How well do first-principles methods describe KH3PO3F (P21/c)?

Volume. Experiment gives 12.70 Å³/atom (diffraction). Calculations give 12.36 Å³/atom with DFT-r2SCAN.